PbTe (Fm-3m), (110) facet, 18.1 Å slab
functional: DFT-LDA
E_vac − E_CBM: 4.3 eV
expt.: PbTe (Fm-3m): electron affinity = 4.6 eV (photoemission)

AgIO4 (I-42m), (100) facet, 13.0 Å slab
functional: PBE+D3
E_vac − E_CBM: 6.2 eV